Calculated properties

La3O3Se (C2/m, monoclinic), (40-1) surface by DFT-r2SCAN → surface energy γ 0.51 J m-2
wurtzite lithium bromide (P63mc, hexagonal) by r2SCAN+rVV10 → cell volume per atom 24.5 Å^3/atom [lab value: LiBr (Fm-3m): volume = 20.81 Å³/atom (diffraction)]
CaFe2O4-type BaHo2O4 by r2SCAN+rVV10 (remark: 4f levels left out) → computed energy gap 3.77 eV
Ta6MoFe (I4/mmm, tetragonal) by DFT-r2SCAN → density 15.29 g/cm³, E_hull (compound itself excluded from the hull) 37 meV atom⁻¹, cohesive energy 7.31 eV/atom, total DOS at the Fermi energy 0.68 per eV per atom
La2SnTe (R-3m, rhombohedral) by r2SCAN+rVV10 → formation enthalpy -1.42 eV/atom
Zr3TiN4 (R-3m, rhombohedral) by DFT-PBEsol → cell volume per atom 11.2 Å^3/atom
CoNiGa2 (Fm-3m, cubic), (331) surface by DFT-r2SCAN → WF 4.78 eV
Cr2UO6 (P-31m, trigonal) by r2SCAN+U → highest magnetic moment on any atom 2.36 μ_B, magnetisation μ_0M 0.00 T, energetic preference for ferromagnetism over the lowest-lying alternative ordering -37 meV per magnetic atom
Ca3V2O8 (R-3m) by the study of doping limits (r2SCAN, against HSE06's band edges) → p-type doping limit above the VBM 2.02 eV
Sc2RhGa (Fm-3m, cubic) by DFT-r2SCAN → surface energy for the energetically favored orientation and termination 1.28 J m-2
Sc3SnO (Cmcm, orthorhombic) by r2SCAN+rVV10 → formation enthalpy -1.69 eV/atom
ReTeSe (P-1, triclinic) by DFT-r2SCAN → compression modulus 35 GPa
Hf2GaN (P63/mmc, hexagonal), neutral nitrogen monovacancy, at the N-rich extreme by DFT-r2SCAN → defect formation enthalpy ΔH_f 4.60 eV
SrGa2Te2Se2 (Cccm, orthorhombic) by DFT-HSE06 → computed direct gap E_g^dir 1.89 eV, computed fundamental gap including spin–orbit effects 1.72 eV
A15 Ti3Pd, (111) surface by DFT-r2SCAN → WF 3.53 eV
Bi31RhO32Se16 (P4mm, tetragonal) by DFT-r2SCAN → density 9.34 g/cm³, E_hull (compound itself excluded from the hull) 38 meV atom⁻¹, cohesive energy 3.60 eV/atom, total DOS at the Fermi energy 0.00 per eV per atom